Relaxed structures from a DFT study of Fe on Ti's site in TiO2 (P42/mnm)

They can include metastable forms and reference structures, such as a clean host or a free molecule. Learned potentials proposed many of the starting structures, and made any amorphous part.

A periodic cell (FeO52Ti25, charge +3, atomic moments summing to 1 μB), relaxed in r2SCAN with forces of up to 0.31 eV/Å left:
78
Lattice="9.1927 0 -2.9531 0 4.5963 -8.8593 4.5963 9.1927 0" pbc="T T T"
Fe 13.557 13.707 -11.734
O 8.335 5.524 -10.429
Ti 6.833 6.989 -10.326
O 10.111 8.229 -10.349
O 8.328 10.063 -10.324
O 10.103 12.885 -10.342
Ti 11.447 11.429 -10.231
Ti 4.581 4.657 -8.872
O 6.026 5.979 -8.873
O 10.614 6.013 -8.882
O 3.111 7.715 -8.875
O 7.812 7.765 -8.863
Ti 4.521 9.224 -8.875
O 5.965 10.624 -8.892
O 7.831 12.37 -8.851
O 12.362 12.427 -8.87
Ti 9.287 4.579 -8.812
Ti 9.195 9.1 -8.802
O 10.597 10.583 -8.834
Ti 6.843 11.561 -7.453
O 5.498 3.727 -7.371
O 3.685 5.521 -7.406
O 8.292 5.491 -7.369
Ti 6.882 6.848 -7.354
O 5.476 8.28 -7.407
O 10.099 8.282 -7.357
O 3.684 10.069 -7.371
O 8.286 10.068 -7.405
O 12.885 10.134 -7.399
Ti 11.457 11.586 -7.356
O 5.399 12.871 -7.386
Ti 11.484 6.882 -7.284
Ti 2.455 7.019 -7.211
O 3.177 3.227 -5.951
O 7.804 3.18 -5.878
Ti 4.582 4.579 -5.887
Ti 9.098 4.588 -5.875
O 5.984 6.018 -5.887
O 10.585 5.993 -5.881
O 7.772 7.805 -5.893
Ti 4.725 9.217 -5.94
Ti 9.159 9.266 -5.907
O 6.012 10.595 -5.932
O 10.581 10.61 -5.904
O 3.238 7.826 -5.831
Ti 2.32 2.289 -4.482
Ti 6.864 2.247 -4.382
O 10.084 3.649 -4.414
O 0.908 3.717 -4.434
O 5.485 3.726 -4.419
O 3.683 5.505 -4.422
O 8.292 5.49 -4.405
Ti 11.411 6.869 -4.412
Ti 6.898 6.966 -4.426
O 5.482 8.337 -4.383
O 10.097 8.296 -4.425
O 8.296 10.108 -4.429
O 12.814 10.055 -4.35
O 1.378 1.442 -3.015
O 3.207 3.199 -2.98
Ti 9.246 4.518 -2.96
Ti 4.649 4.693 -2.969
O 12.458 7.797 -2.977
Ti 4.476 9.32 -3.025
O 5.979 1.417 -2.922
O 7.781 3.212 -2.943
O 10.603 6.002 -2.932
O 5.957 6.073 -2.895
O 3.228 7.788 -2.917
O 7.793 7.803 -2.933
Ti 9.233 9.142 -2.941
Ti 2.364 2.343 -1.624
O 3.72 0.915 -1.486
O 5.474 3.717 -1.468
O 3.65 5.47 -1.469
Ti 7.057 6.78 -1.463
O 5.649 8.614 -1.301
O 1.385 0.588 -0.518

A periodic cell (FeO52Ti25, charge +3, atomic moments summing to 4.6 μB), relaxed in r2SCAN with forces of up to 0.16 eV/Å left:
78
Lattice="9.1927 0 -2.9531 0 4.5963 -8.8593 4.5963 9.1927 0" pbc="T T T"
O 8.331 5.483 -10.428
Ti 6.869 6.938 -10.341
O 10.104 8.288 -10.339
O 8.311 10.106 -10.327
Ti 11.493 11.515 -10.291
O 10.098 12.888 -10.339
Ti 4.614 4.6 -8.855
O 1.329 5.917 -8.853
O 6.024 5.975 -8.865
O 10.589 5.985 -8.856
O 3.17 7.77 -8.858
O 7.813 7.789 -8.864
O 5.994 10.578 -8.855
O 10.608 10.593 -8.85
O 7.805 12.392 -8.854
O 12.411 12.409 -8.855
Fe 0.014 4.604 -8.849
Ti 9.189 4.598 -8.839
Ti 4.581 9.208 -8.849
Ti 9.216 9.172 -8.849
O 5.467 12.918 -7.476
O 5.503 3.69 -7.367
O 3.703 5.505 -7.385
O 8.304 5.502 -7.391
Ti 2.328 6.897 -7.352
Ti 6.882 6.906 -7.381
Ti 11.483 6.885 -7.363
O 5.49 8.279 -7.375
O 10.1 8.289 -7.372
O 3.696 10.095 -7.379
O 8.302 10.098 -7.385
O 12.899 10.092 -7.36
Ti 6.924 11.469 -7.397
Ti 11.48 11.48 -7.341
O 3.181 3.216 -5.915
O 7.815 3.19 -5.885
Ti 4.612 4.601 -5.902
Ti 9.186 4.602 -5.888
O 6 5.991 -5.895
O 10.602 6 -5.887
O 3.193 7.796 -5.904
O 7.795 7.803 -5.904
Ti 4.596 9.205 -5.907
Ti 9.19 9.19 -5.885
O 5.978 10.606 -5.916
O 10.615 10.579 -5.884
Ti 2.294 2.31 -4.453
Ti 6.902 2.329 -4.392
O 0.898 3.704 -4.437
O 5.496 3.697 -4.415
O 10.098 3.698 -4.419
O 3.697 5.505 -4.424
O 8.304 5.515 -4.422
Ti 6.906 6.9 -4.416
Ti 11.503 6.922 -4.43
O 5.493 8.294 -4.408
O 10.091 8.291 -4.412
O 8.292 10.105 -4.431
O 8.331 0.881 -4.324
O 3.189 3.201 -2.951
Ti 4.612 9.204 -2.955
O 1.388 1.389 -2.946
O 5.992 1.404 -2.943
O 7.801 3.22 -2.942
Ti 4.593 4.623 -2.949
Ti 9.248 4.62 -2.947
O 5.983 6.007 -2.932
O 10.625 6.024 -2.941
O 3.211 7.812 -2.94
O 7.773 7.82 -2.934
O 12.461 7.871 -2.946
Ti 9.189 9.213 -2.945
O 3.695 0.909 -1.457
Ti 2.318 2.311 -1.506
O 5.488 3.691 -1.469
O 3.692 5.504 -1.461
Ti 6.943 6.867 -1.461
O 5.469 8.316 -1.369

A periodic cell (FeO52Ti25, charge +3, atomic moments summing to 2.9 μB), relaxed in r2SCAN with forces of up to 0.20 eV/Å left:
78
Lattice="9.1927 0 -2.9531 0 4.5963 -8.8593 4.5963 9.1927 0" pbc="T T T"
O 8.331 5.48 -10.431
Ti 6.884 6.933 -10.34
O 10.101 8.295 -10.333
O 8.303 10.11 -10.328
Ti 11.508 11.531 -10.305
O 10.096 12.886 -10.334
Ti 4.61 4.605 -8.853
Ti 9.184 4.603 -8.85
O 1.347 5.936 -8.853
O 6.022 5.973 -8.863
O 10.586 5.984 -8.856
O 3.174 7.773 -8.856
O 7.814 7.789 -8.862
O 5.989 10.575 -8.852
O 7.802 12.396 -8.853
O 12.406 12.407 -8.855
Fe 0.021 4.611 -8.849
Ti 4.585 9.206 -8.848
Ti 9.218 9.183 -8.848
O 10.609 10.591 -8.85
O 5.471 12.917 -7.475
O 5.504 3.686 -7.365
O 3.703 5.503 -7.382
O 8.3 5.502 -7.397
Ti 2.31 6.885 -7.361
Ti 6.887 6.908 -7.381
Ti 11.481 6.883 -7.367
O 5.491 8.281 -7.371
O 10.098 8.29 -7.372
O 3.695 10.094 -7.379
O 8.297 10.105 -7.385
O 12.897 10.092 -7.354
Ti 6.915 11.475 -7.392
Ti 11.479 11.476 -7.346
O 3.18 3.217 -5.915
O 7.819 3.194 -5.889
Ti 4.612 4.6 -5.899
Ti 9.191 4.614 -5.894
O 5.999 5.989 -5.897
O 10.6 6 -5.891
O 3.195 7.797 -5.906
O 7.796 7.803 -5.901
Ti 4.587 9.195 -5.9
Ti 9.19 9.19 -5.889
O 5.975 10.604 -5.913
O 10.615 10.575 -5.883
Ti 2.292 2.312 -4.443
Ti 6.914 2.324 -4.397
O 0.899 3.703 -4.443
O 5.5 3.69 -4.415
O 10.099 3.702 -4.42
O 3.699 5.502 -4.425
O 8.301 5.513 -4.425
Ti 6.899 6.897 -4.419
Ti 11.524 6.937 -4.418
O 5.495 8.293 -4.404
O 10.091 8.292 -4.415
O 8.291 10.106 -4.433
O 8.326 0.882 -4.326
O 1.39 1.389 -2.944
O 5.996 1.4 -2.945
O 3.187 3.202 -2.949
O 7.804 3.22 -2.945
Ti 4.591 4.612 -2.949
Ti 9.251 4.627 -2.947
O 5.981 6.008 -2.932
O 10.618 6.02 -2.942
O 3.21 7.808 -2.942
O 7.774 7.82 -2.936
O 12.446 7.857 -2.945
Ti 4.618 9.196 -2.946
Ti 9.191 9.21 -2.947
O 3.699 0.91 -1.463
Ti 2.301 2.297 -1.487
O 5.496 3.686 -1.467
O 3.693 5.499 -1.465
Ti 6.931 6.874 -1.462
O 5.47 8.321 -1.366

A periodic cell (FeO52Ti25, charge +3, atomic moments summing to 2.9 μB), relaxed in r2SCAN with forces of up to 0.33 eV/Å left:
78
Lattice="9.1927 0 -2.9531 0 4.5963 -8.8593 4.5963 9.1927 0" pbc="T T T"
Fe 13.573 13.738 -11.733
O 8.337 5.517 -10.432
Ti 6.832 6.983 -10.337
O 10.108 8.223 -10.347
O 8.334 10.055 -10.326
O 10.088 12.881 -10.336
Ti 11.45 11.452 -10.248
Ti 4.601 4.658 -8.879
O 6.021 5.983 -8.867
O 10.621 6.006 -8.869
O 3.111 7.711 -8.871
O 7.811 7.765 -8.865
Ti 4.526 9.224 -8.873
O 5.966 10.623 -8.902
O 7.84 12.369 -8.851
O 12.373 12.407 -8.859
Ti 9.267 4.575 -8.828
Ti 9.223 9.092 -8.813
O 10.593 10.575 -8.83
Ti 6.904 11.508 -7.458
O 5.502 3.72 -7.368
O 3.689 5.514 -7.397
O 8.291 5.487 -7.379
Ti 6.892 6.86 -7.366
O 5.481 8.284 -7.403
O 10.099 8.279 -7.355
O 3.683 10.062 -7.374
O 8.28 10.069 -7.403
O 12.881 10.12 -7.395
Ti 11.449 11.563 -7.365
O 5.389 12.887 -7.443
Ti 11.471 6.857 -7.27
Ti 2.458 7.006 -7.201
O 3.167 3.227 -5.957
O 7.814 3.163 -5.876
Ti 4.58 4.589 -5.905
Ti 9.098 4.597 -5.882
O 5.983 6.015 -5.89
O 10.584 5.988 -5.876
O 7.775 7.802 -5.896
Ti 4.715 9.214 -5.946
Ti 9.165 9.252 -5.892
O 5.996 10.609 -5.939
O 10.592 10.595 -5.892
O 3.239 7.82 -5.828
Ti 2.305 2.3 -4.477
O 0.904 3.717 -4.45
Ti 6.835 2.296 -4.383
O 10.087 3.647 -4.421
O 5.489 3.721 -4.42
O 3.691 5.501 -4.42
O 8.288 5.485 -4.412
Ti 6.899 6.949 -4.434
Ti 11.432 6.902 -4.391
O 5.487 8.334 -4.382
O 10.085 8.291 -4.431
O 8.288 10.106 -4.435
O 12.832 10.016 -4.314
O 1.374 1.441 -3.013
O 3.206 3.204 -2.989
Ti 9.253 4.52 -2.967
Ti 4.642 4.697 -2.96
Ti 4.49 9.308 -3.043
O 5.977 1.411 -2.935
O 7.781 3.21 -2.948
O 10.599 5.988 -2.934
O 5.958 6.076 -2.894
O 3.238 7.784 -2.906
O 7.789 7.804 -2.936
O 12.397 7.79 -2.938
Ti 9.217 9.166 -2.942
Ti 2.368 2.356 -1.617
O 3.733 0.922 -1.491
O 5.476 3.708 -1.472
O 3.655 5.467 -1.468
Ti 7.078 6.773 -1.463
O 5.693 8.664 -1.26
O 1.43 0.659 -0.501

A periodic cell (FeO52Ti25, charge +3, atomic moments summing to 2.9 μB), relaxed in r2SCAN with forces of up to 0.22 eV/Å left:
78
Lattice="9.1927 0 -2.9531 0 4.5963 -8.8593 4.5963 9.1927 0" pbc="T T T"
O 7.7 5.422 -10.87
Ti 6.916 7.208 -10.254
O 10.11 8.317 -10.326
O 8.296 10.099 -10.296
Ti 11.567 11.563 -10.347
O 10.088 12.856 -10.291
Ti 4.67 4.709 -8.868
O 1.264 5.98 -8.864
O 6.028 6.046 -8.851
O 10.531 5.997 -8.874
O 3.164 7.744 -8.856
O 10.631 10.609 -8.86
O 12.41 12.411 -8.853
O 7.88 7.792 -8.805
Ti 4.496 9.161 -8.837
Ti 9.298 9.232 -8.832
O 5.969 10.583 -8.837
O 7.753 12.404 -8.847
Ti 9.295 4.467 -8.696
O 0.698 3.879 -7.504
O 5.503 3.697 -7.381
O 3.694 5.486 -7.374
O 8.314 5.468 -7.394
Ti 2.241 6.818 -7.387
O 5.496 8.291 -7.39
O 10.13 8.327 -7.354
O 3.688 10.082 -7.378
O 8.32 10.117 -7.364
O 12.892 10.094 -7.383
Ti 6.985 11.436 -7.413
Ti 11.465 11.466 -7.381
Ti 6.933 6.867 -7.33
O 3.152 3.22 -5.919
O 7.825 3.211 -5.885
Ti 4.573 4.537 -5.937
O 6.015 5.967 -5.893
O 10.594 6.008 -5.925
O 3.185 7.776 -5.929
O 7.799 7.812 -5.884
Ti 4.638 9.181 -5.945
Ti 9.229 9.153 -5.853
O 5.983 10.616 -5.906
O 10.639 10.607 -5.867
Ti 9.213 4.689 -5.816
Ti 6.974 2.409 -4.479
O 3.692 5.49 -4.452
Ti 2.34 6.938 -4.471
Ti 11.502 6.87 -4.466
O 12.934 10.075 -4.45
Ti 2.357 2.209 -4.426
O 5.473 3.634 -4.387
O 0.931 3.673 -4.38
O 10.1 3.722 -4.414
O 8.311 5.54 -4.404
Ti 6.817 6.859 -4.412
O 5.497 8.285 -4.442
O 10.094 8.279 -4.411
O 8.401 10.138 -4.363
O 1.424 1.361 -2.959
Ti 4.527 4.629 -2.992
O 3.223 7.78 -2.964
O 12.457 7.784 -3.022
Ti 4.568 9.211 -3.018
O 3.162 3.203 -2.941
O 7.798 3.296 -2.947
Ti 9.255 4.646 -2.91
O 5.96 6.006 -2.929
O 10.621 6.044 -2.934
O 7.752 7.796 -2.921
Ti 9.114 9.016 -2.891
O 6.473 1.148 -2.76
O 3.748 0.922 -1.494
Ti 2.274 2.304 -1.506
O 5.451 3.7 -1.487
O 3.668 5.469 -1.47
Ti 6.892 6.825 -1.39
O 5.464 8.329 -1.402
Fe 4.567 9.172 -0.13

A periodic cell (FeO52Ti25, charge +3, atomic moments summing to 2.9 μB), relaxed in r2SCAN with forces of up to 0.32 eV/Å left:
78
Lattice="9.1927 0 -2.9531 0 4.5963 -8.8593 4.5963 9.1927 0" pbc="T T T"
O 9.994 7.417 -10.965
O 8.255 5.448 -10.425
Ti 6.875 7 -10.358
O 8.39 10.006 -10.346
Ti 11.48 11.446 -10.278
O 10.101 12.881 -10.345
Ti 9.19 4.671 -8.877
O 6.021 6.001 -8.865
O 7.837 7.796 -8.881
O 10.601 10.536 -8.862
O 6.027 10.596 -8.867
O 7.856 12.342 -8.861
O 12.4 12.377 -8.86
Ti 4.721 4.574 -8.838
O 10.634 5.99 -8.842
O 1.169 6.235 -8.786
O 3.236 7.783 -8.845
Ti 4.608 9.171 -8.833
Ti 9.047 9.323 -8.644
O 0.877 3.791 -7.494
O 5.529 3.68 -7.365
O 3.722 5.44 -7.406
O 8.301 5.504 -7.421
Ti 6.889 6.894 -7.372
O 5.514 8.303 -7.359
O 10.065 8.315 -7.385
O 3.723 10.101 -7.374
Ti 11.561 11.475 -7.356
Ti 6.82 11.614 -7.439
Ti 2.54 6.839 -7.275
Ti 11.457 6.923 -7.324
O 8.249 10.124 -7.291
O 12.923 10.096 -7.337
Ti 9.197 4.532 -5.978
O 3.169 3.229 -5.92
O 7.809 3.173 -5.886
Ti 4.625 4.55 -5.868
O 6.008 6 -5.907
O 10.59 6.024 -5.909
O 7.808 7.781 -5.888
O 3.173 7.863 -5.898
Ti 4.617 9.261 -5.892
O 5.973 10.638 -5.926
O 10.606 10.564 -5.895
Ti 9.251 9.151 -5.788
Ti 2.304 2.279 -4.49
O 0.891 3.702 -4.476
O 10.129 3.734 -4.513
Ti 6.811 2.28 -4.397
O 5.475 3.698 -4.422
O 3.726 5.535 -4.436
O 8.302 5.484 -4.449
Ti 6.876 6.946 -4.449
Ti 11.502 6.87 -4.422
O 5.505 8.304 -4.399
O 10.088 8.274 -4.367
O 8.284 10.09 -4.423
O 12.872 10.05 -4.327
Ti 9.158 4.611 -3.104
O 3.217 3.222 -2.984
O 7.708 3.252 -2.998
Fe 13.648 9.172 -2.953
O 1.417 1.421 -2.93
O 5.954 1.417 -2.933
Ti 4.606 4.718 -2.949
O 10.635 5.936 -2.922
O 6.01 6.017 -2.918
O 3.214 7.803 -2.916
O 7.781 7.799 -2.925
O 12.426 7.811 -2.948
Ti 4.666 9.192 -2.905
Ti 9.156 9.217 -2.879
Ti 2.413 2.395 -1.573
O 5.496 3.716 -1.472
O 3.698 5.497 -1.459
Ti 7.011 6.826 -1.459
O 3.662 0.893 -1.422
O 5.499 8.413 -1.324

A periodic cell (FeO52Ti25, charge +3, atomic moments summing to 2.8 μB), relaxed in r2SCAN with forces of up to 0.17 eV/Å left:
78
Lattice="9.1927 0 -2.9531 0 4.5963 -8.8593 4.5963 9.1927 0" pbc="T T T"
Fe 9.071 4.682 -11.637
O 8.283 5.485 -10.356
Ti 6.822 7.041 -10.38
O 8.309 10.042 -10.356
O 10.12 8.29 -10.329
Ti 11.507 11.477 -10.298
O 10.117 12.902 -10.321
Ti 4.66 4.631 -8.853
O 6.027 6.007 -8.89
O 10.567 5.977 -8.865
O 3.16 7.733 -8.871
O 7.809 7.787 -8.876
Ti 4.645 9.287 -8.86
O 10.607 10.598 -8.854
Ti 9.275 4.529 -8.764
O 1.348 5.872 -8.838
Ti 9.217 9.146 -8.829
O 6.047 10.587 -8.846
O 12.407 12.384 -8.838
O 7.779 12.462 -8.841
O 0.835 3.74 -7.436
O 5.51 3.699 -7.357
O 3.736 5.509 -7.369
O 8.297 5.48 -7.383
Ti 2.341 6.895 -7.369
Ti 6.913 6.856 -7.418
Ti 11.412 6.866 -7.365
O 5.49 8.281 -7.415
O 10.071 8.298 -7.379
O 3.699 10.089 -7.409
O 8.319 10.131 -7.387
O 12.89 10.062 -7.395
Ti 11.494 11.514 -7.383
Ti 6.907 11.489 -7.343
Ti 4.585 9.12 -5.959
O 3.181 3.206 -5.879
O 7.829 3.164 -5.882
Ti 4.616 4.661 -5.904
O 6.022 6.017 -5.891
O 10.573 6.007 -5.871
O 3.185 7.777 -5.905
O 7.821 7.818 -5.929
O 12.301 7.833 -5.949
Ti 9.24 9.285 -5.892
O 5.973 10.623 -5.929
O 10.632 10.595 -5.864
Ti 9.163 4.612 -5.847
Ti 7.013 6.996 -4.498
O 5.524 8.323 -4.505
Ti 2.296 2.238 -4.436
Ti 6.827 2.449 -4.403
O 0.903 3.68 -4.383
O 10.097 3.687 -4.429
O 5.527 3.789 -4.362
O 3.66 5.497 -4.435
O 8.254 5.482 -4.389
Ti 11.495 7.005 -4.442
O 10.105 8.324 -4.422
O 8.294 10.102 -4.423
O 13.072 9.889 -4.304
Ti 4.576 9.187 -3.07
O 6.014 1.428 -2.961
O 7.844 3.17 -2.957
O 7.872 7.789 -2.956
O 1.395 1.307 -2.927
O 3.153 3.174 -2.933
Ti 4.36 4.577 -2.924
Ti 9.321 4.598 -2.942
O 10.611 6.041 -2.947
O 12.476 7.85 -2.92
Ti 9.233 9.215 -2.918
O 5.781 6.321 -2.846
O 5.429 7.528 -2.068
O 3.713 0.9 -1.465
O 5.498 3.768 -1.526
Ti 2.251 2.215 -1.429
O 3.643 5.496 -1.447
Ti 7.15 6.88 -1.398

A periodic cell (FeO52Ti25, charge +3, atomic moments summing to 1 μB), relaxed in r2SCAN with forces of up to 0.30 eV/Å left:
78
Lattice="9.1927 0 -2.9531 0 4.5963 -8.8593 4.5963 9.1927 0" pbc="T T T"
Fe 13.583 13.704 -11.734
O 8.313 5.51 -10.403
Ti 6.873 6.964 -10.329
O 10.108 8.224 -10.346
O 8.33 10.056 -10.324
O 10.094 12.885 -10.334
Ti 11.453 11.441 -10.248
Ti 4.595 4.658 -8.873
O 6.015 5.987 -8.867
O 10.618 6.01 -8.867
O 3.108 7.71 -8.87
O 7.814 7.774 -8.853
Ti 4.542 9.215 -8.876
O 5.959 10.627 -8.898
O 7.834 12.376 -8.854
O 12.371 12.409 -8.862
Ti 9.256 4.595 -8.844
Ti 9.208 9.103 -8.804
O 10.59 10.579 -8.836
Ti 6.864 11.543 -7.452
O 5.496 3.724 -7.372
O 3.678 5.517 -7.4
O 8.284 5.496 -7.367
Ti 6.891 6.858 -7.355
O 5.481 8.281 -7.402
O 3.686 10.068 -7.376
O 8.287 10.067 -7.405
O 12.881 10.128 -7.405
Ti 11.449 11.568 -7.362
O 5.412 12.864 -7.397
Ti 11.476 6.868 -7.263
O 10.108 8.283 -7.35
Ti 2.458 7.021 -7.203
O 3.18 3.227 -5.96
O 7.803 3.178 -5.888
Ti 4.587 4.584 -5.887
Ti 9.103 4.591 -5.888
O 5.98 6.013 -5.887
O 10.582 5.984 -5.871
O 7.778 7.806 -5.891
Ti 4.718 9.216 -5.943
Ti 9.16 9.257 -5.902
O 6.009 10.6 -5.939
O 10.577 10.607 -5.898
O 3.239 7.823 -5.817
Ti 2.307 2.304 -4.483
Ti 6.875 2.265 -4.389
O 10.083 3.635 -4.423
O 0.9 3.719 -4.448
O 5.485 3.724 -4.417
O 3.684 5.5 -4.416
O 8.291 5.484 -4.41
Ti 11.427 6.878 -4.399
Ti 6.89 6.956 -4.429
O 5.49 8.332 -4.395
O 10.097 8.295 -4.427
O 12.818 10.037 -4.36
O 8.294 10.114 -4.428
O 1.377 1.437 -3.025
O 3.209 3.203 -2.988
O 7.784 3.212 -2.953
Ti 9.246 4.52 -2.97
Ti 4.65 4.681 -2.958
Ti 4.477 9.316 -3.032
O 5.991 1.405 -2.929
O 10.593 5.989 -2.932
O 5.953 6.081 -2.892
O 3.243 7.786 -2.902
O 7.796 7.802 -2.936
O 12.426 7.782 -2.95
Ti 9.229 9.157 -2.944
Ti 2.37 2.351 -1.621
O 3.727 0.922 -1.492
O 5.487 3.707 -1.469
O 3.655 5.464 -1.466
Ti 7.069 6.779 -1.464
O 5.681 8.666 -1.296
O 1.399 0.639 -0.529

A periodic cell (FeO128Ti63, charge -2, atomic moments summing to 3.9 μB), relaxed in r2SCAN:
192
Lattice="-9.1927 -9.1927 0 9.1927 -9.1927 0 0 -9.1927 11.8124" pbc="T T T"
O -1.402 -15.178 0
Ti -0.005 -13.791 0
O -3.194 -12.386 0
O 1.397 -12.392 0
O -5.985 -10.595 -0.001
O -1.398 -10.59 0
O 3.199 -10.591 0
Ti -4.601 -9.195 -0.001
Ti 0 -9.193 0
Ti 4.6 -9.191 0
O -7.776 -7.775 -0.001
O -3.2 -7.795 0
O 1.397 -7.796 0
O 5.984 -7.791 0
O -5.988 -5.987 0
O -1.398 -5.994 0
O 3.194 -5.999 0
Ti -4.597 -4.597 0
Ti 0.004 -4.595 0
Ti 4.596 -4.597 0
O -3.205 -3.206 -0.001
O 1.401 -3.208 0
O -1.417 -1.418 0
Fe 0 0 0
Ti -2.276 -16.111 1.472
Ti 2.28 -16.103 1.458
O -3.702 -14.683 1.481
O 0.893 -14.688 1.479
O -5.49 -12.895 1.481
O -0.899 -12.884 1.475
O 3.695 -12.888 1.477
Ti -6.916 -11.47 1.474
Ti -2.3 -11.491 1.479
Ti 2.297 -11.49 1.479
Ti 6.91 -11.479 1.456
O -3.692 -10.091 1.475
O 0.899 -10.092 1.478
O 5.495 -10.088 1.479
O -5.496 -8.299 1.479
O -0.899 -8.293 1.478
O 3.691 -8.295 1.475
Ti -2.298 -6.896 1.477
Ti 2.3 -6.895 1.479
O -3.695 -5.498 1.477
O 0.898 -5.502 1.475
O -0.895 -3.699 1.479
O -0.95 -17.434 1.563
O -8.241 -10.143 1.562
Ti 0 -18.389 2.873
Ti -4.595 -13.791 2.933
O -3.225 -16.973 2.969
O 1.403 -16.983 2.955
O -1.414 -15.16 2.969
O 3.2 -15.185 2.954
Ti -0.01 -13.794 2.954
Ti 4.595 -13.789 2.96
O -7.78 -12.418 2.969
O -3.194 -12.386 2.957
O 1.396 -12.391 2.951
O 5.992 -12.394 2.954
O -5.968 -10.606 2.969
O -1.398 -10.59 2.954
O 3.198 -10.59 2.951
O 7.79 -10.596 2.955
Ti -4.601 -9.201 2.954
Ti 0 -9.193 2.976
Ti 4.601 -9.185 2.954
O -3.199 -7.796 2.951
O 1.397 -7.795 2.954
O -1.397 -5.995 2.951
O 3.194 -6 2.957
Ti 0.008 -4.593 2.954
O 0.908 -19.293 4.442
O -0.908 -17.478 4.441
O 3.696 -17.488 4.429
Ti -2.291 -16.094 4.427
Ti 2.302 -16.084 4.415
O -3.698 -14.688 4.438
O 0.897 -14.689 4.428
O 5.497 -14.691 4.428
O -5.495 -12.891 4.438
O -0.896 -12.882 4.434
O 3.695 -12.888 4.428
O 8.295 -12.89 4.428
Ti -6.9 -11.486 4.429
Ti -2.295 -11.488 4.44
Ti 2.295 -11.489 4.43
Ti 6.89 -11.496 4.415
O -3.689 -10.088 4.434
O 0.901 -10.094 4.431
O 5.496 -10.091 4.428
O -0.902 -8.291 4.431
O 3.688 -8.298 4.434
Ti -2.296 -6.897 4.429
Ti 2.295 -6.899 4.44
O 0.895 -5.504 4.434
O -1.4 -19.786 5.902
Ti -0.001 -18.386 5.858
O -3.205 -16.985 5.911
O 1.399 -16.986 5.902
O 5.987 -16.985 5.901
O -5.997 -15.189 5.908
O -1.401 -15.181 5.911
O 3.196 -15.189 5.905
O 7.792 -15.18 5.901
Ti -4.596 -13.789 5.89
Ti 0 -13.789 5.906
Ti 4.596 -13.789 5.922
O -7.792 -12.398 5.911
O -3.197 -12.389 5.907
O 1.4 -12.398 5.901
O 5.996 -12.39 5.904
O -5.988 -10.594 5.912
O -1.4 -10.593 5.91
O 3.205 -10.593 5.901
Ti -4.597 -9.193 5.906
Ti 4.596 -9.193 5.906
O 1.4 -7.793 5.911
Ti 0 -4.597 5.906
Ti 0 -9.193 5.954
O -0.896 -22.074 7.378
Ti -2.296 -20.68 7.372
Ti 2.295 -20.681 7.383
O -3.689 -19.281 7.378
O 0.901 -19.288 7.382
O -5.496 -17.488 7.384
O -0.902 -17.484 7.382
O 3.689 -17.49 7.378
Ti -6.891 -16.083 7.397
Ti -2.296 -16.09 7.382
Ti 2.295 -16.091 7.372
Ti 6.899 -16.093 7.383
O -8.296 -14.689 7.384
O -3.695 -14.691 7.384
O 0.895 -14.697 7.378
O 5.494 -14.688 7.374
O -5.498 -12.888 7.384
O -0.898 -12.889 7.384
O 3.698 -12.891 7.374
Ti -2.302 -11.495 7.397
Ti 2.291 -11.484 7.385
O -3.697 -10.09 7.384
O 0.907 -10.101 7.371
O -0.908 -8.285 7.37
Ti 0 -18.386 8.836
O 5.967 -16.972 8.843
O 7.779 -15.161 8.843
O 1.413 -12.418 8.843
O 3.224 -10.606 8.843
Ti -0.009 -22.985 8.858
O -3.194 -21.579 8.855
O 1.396 -21.584 8.861
O -1.398 -19.783 8.858
O 3.198 -19.782 8.861
Ti -4.602 -18.393 8.858
Ti 4.601 -18.377 8.858
O -7.791 -16.982 8.857
O -3.199 -16.989 8.861
O 1.397 -16.988 8.858
O -5.992 -15.185 8.858
O -1.397 -15.187 8.861
O 3.193 -15.192 8.855
Ti -4.596 -13.789 8.852
Ti 0.009 -13.785 8.858
Ti 4.595 -13.788 8.878
O -3.201 -12.393 8.858
O -1.403 -10.596 8.857
Ti 0 -9.19 8.939
O 8.24 -17.435 10.25
O 0.95 -10.144 10.249
O 0.894 -23.88 10.333
O -0.899 -22.077 10.337
O 3.694 -22.08 10.335
Ti -2.3 -20.683 10.333
Ti 2.297 -20.683 10.335
O -3.692 -19.283 10.337
O 0.899 -19.285 10.334
O 5.495 -19.28 10.333
O -5.496 -17.491 10.333
O -0.9 -17.486 10.334
O 3.692 -17.487 10.338
Ti -2.297 -16.088 10.333
Ti 2.3 -16.088 10.333
Ti 6.916 -16.108 10.338
O -3.695 -14.691 10.335
O 0.898 -14.694 10.338
O 5.489 -14.683 10.331
O -0.894 -12.89 10.333
O 3.702 -12.895 10.331
Ti 2.275 -11.469 10.341
Ti -6.911 -16.1 10.356
Ti -2.281 -11.475 10.354
